Computed values

Compound & Space group & Case & Method & Remark & Result & expt. \\
\hline
rock-salt scandium monoselenide & - & point defect Ti$_\text{Sc}$, 1 in 16 & GGA-PBEsol & - & cell length a 5.383 Å; avg. dopant–NN distance (6 neighbors) 2.667 Å; relative change in volume per atom -0.697 % & - \\
LaTlI & - & Sr substituting for La in a sheet, 1 in 8 & PBEsol+D3 & doubtful & work function Φ 4.16 eV & - \\
MgIrP & Pnma & (100) surface, 12.7 Å film & r²SCAN & - & work function Φ 4.46 eV & - \\
RuSnSe & P21/c & - & HSE06 & doubtful: it includes the strain energy of another functional's geometry & ΔE$_f$ -0.30 eV atom⁻¹ & - \\
Nb$_2$SC MAX phase & - & - & r²SCAN & - & cell length a 3.324 Å; length of lattice vector c 11.54 Å & a = 3.299 Å (293 K, powder XRD) \\
FeSi2 & Cmce & - & SevenNet-0 (machine-learned potential) & - & ΔE$_f$ -0.49 eV atom⁻¹ & formation enthalpy -81.17 kJ/mol \\
rhombohedral Ni2 Pt1 Sn4 & R$\bar{3}$m, No. 166 & - & HISS & - & D(E) averaged from about 0.4 eV below to about 0.4 eV above E$_F$ 0.261 states/eV per atom & - \\
monoclinic Mg1 Pb2 Se5 Sn2 & Cm, No. 8 & - & SCAN+rVV10 & doubtful: it includes the strain energy of another functional's geometry & energy relative to the composition-weighted average of MgPb$_4$Se$_5$ and MgSn$_4$Se$_5$ in their C2/m forms -1.825 meV/atom & - \\
triclinic C1 Ge6 Si1 & P1, No. 1 & point defect V$_\text{Ge}$[0] (site 1 of 6), 32-atom cell & r²SCAN & - & D(E) averaged from about 0.4 eV below to about 0.4 eV above E$_F$ 0.190 states/eV per atom & - \\
monoclinic Ge2 Si3 Sn1 & Cm, No. 8 & point defect Bi$_\text{Sn}$ (next to 4 Ge), 1 in 6 & r²SCAN & - & cell length a 17.50 Å; lattice constant b 4.040 Å; length of lattice vector c 8.117 Å; avg. dopant–NN distance (4 neighbors) 2.709 Å; relative change in volume per atom 0.754 % & - \\
tetragonal Mn3 Ni1 & I4/mmm, No. 139 & - & OFR2 & doubtful: it includes the strain energy of another functional's geometry & ΔE$_f$ -0.02 eV atom⁻¹ & - \\
TaPtSSe3 & P3m1 & Cl substituting for Se (site 3 of 3), 1 in 12 & r²SCAN+rVV10 & - & energy of substitution 0.24 eV & - \\
tetragonal Pb1 Sr3 Te4 & P4/mmm, No. 123 & - & vdW-DF2 & - & directionally averaged hole effective mass (harmonic mean) 0.227 m_e & - \\
trigonal ordered Hf$_{0.8}$Zr$_{0.2}$Se$_{1.6}$Te$_{0.4}$ & P3m1, No. 156 & point defect Te$_\text{Se}$[0] (site 3 of 8), 45-atom cell, from the pure elements & HSE06+D3(BJ) & doubtful: it includes the strain energy of another functional's geometry & formation energy E$_f$ 0.71 eV & - \\
Sc2TaNbGe2 & - & (001) film, about 15 Å thick & HISS & - & work function Φ 2.46 eV & - \\
Zr2In & P63/mmc & - & AM05 & - & D(E) averaged from about 0.4 eV below to about 0.4 eV above E$_F$ 1.061 states/eV per atom & - \\
monoclinic Mg1 S3 Te4 Zn6 & Cm, No. 8 & - & r²SCAN & - & cell length a 17.92 Å; lattice constant b 4.146 Å; length of lattice vector c 10.12 Å & - \\
tetragonal Mo5 Ta4 & I4/mmm, No. 139 & point defect Zr$_\text{Ta}$, 1 in 12 & HISS & - & D(E) averaged from about 0.4 eV below to about 0.4 eV above E$_F$ 0.566 states/eV per atom & - \\
MgCd2ZnO4 & C2/m & - & r²SCAN & - & ΔE$_f$ -1.70 eV atom⁻¹ & - \\
(010)-oriented orthorhombic Co6 Nb1 Ti5 surface & Immm, No. 71 & 9.7 Å film & r²SCAN & - & average nearest-neighbour interatomic distance 2.446 Å; slab thickness between the outermost nuclei 9.062 Å; separation of the closest pair of atoms 2.356 Å & - \\
orthorhombic Ru6 Ti5 W1 & Immm, No. 71 & - & LDA & - & D(E) averaged from about 0.4 eV below to about 0.4 eV above E$_F$ 0.833 states/eV per atom & - \\
cubic Bi1 K4 O12 Ta3 & Im$\bar{3}$m, No. 229 & - & r²SCAN & - & ΔE$_f$ -2.52 eV atom⁻¹ & - \\
rhombohedral ordered AlAs$_{0.375}$P$_{0.125}$Sb$_{0.5}$ & R$\bar{3}$m, No. 166 & - & HSE06 & doubtful: it includes the strain energy of another functional's geometry & ΔE$_f$ -0.13 eV atom⁻¹ & - \\
monoclinic ordered GaP$_{0.25}$As$_{0.375}$Sb$_{0.375}$ & Pm, No. 6 & point defect Sn$_\text{Ga}$ (site 1 of 8), 1 in 16 & PET-OMAD-S (machine-learned potential) & - & energy of substitution 0.65 eV & - \\
monoclinic La2 O6 W1 & P2$_1$/c, No. 14 & point defect N$_\text{O}$ (site 2 of 3), 1 in 24 & HISS & - & calculated largest spacing between adjacent energy levels near the Fermi level 3.714 eV; calculated highest occupied to lowest unoccupied eigenvalue gap 3.714 eV; total magnetic moment per cell 1 μ_B; maximum site-projected spin moment 0.728 μ_B & - \\
tetragonal spinel GeCu$_2$O$_4$ & - & - & r²SCAN & - & cell length a 5.571 Å; length of lattice vector c 9.773 Å & a = 5.594, c = 9.362 Å (50 K, neutron powder diffraction) \\
Y3Co & Pnma & (001) surface, 15.4 Å film & r²SCAN & - & D(E) averaged from about 0.2 eV below to about 0.2 eV above E$_F$ 1.225 states/eV per atom & - \\
monoclinic Ba2 Se4 Ti1 & P2$_1$/m, No. 11 & - & HSEsol & - & calculated largest spacing between adjacent energy levels near the Fermi level 2.691 eV; calculated highest occupied to lowest unoccupied eigenvalue gap 2.691 eV & - \\
Hf4TiZn5 & P4/mmm & - & GGA-PBEsol & - & Hill shear modulus 53.45 GPa; E$_{Hill}$ 140.6 GPa; C11 161.3 GPa; C12 108.8 GPa; C13 111.6 GPa; C33 157.8 GPa & - \\
delafossite copper indium oxide & - & point defect Ag$_\text{In}$, 1 in 7 & optB88-vdW & - & calculated highest occupied to lowest unoccupied eigenvalue gap 0.164 eV & - \\
Ga4Al4P7As & P1 & neutral H interstitial, 32-atom cell & N12 & doubtful & total magnetic moment per cell 0.070 μ_B; maximum site-projected spin moment 0.009 μ_B & - \\
Y2NiZn7 & P-4m2 & neutral Ni-on-Zn antisite (site 1 of 5), 30-atom cell, from the pure elements & r²SCAN & - & formation energy E$_f$ 0.15 eV & - \\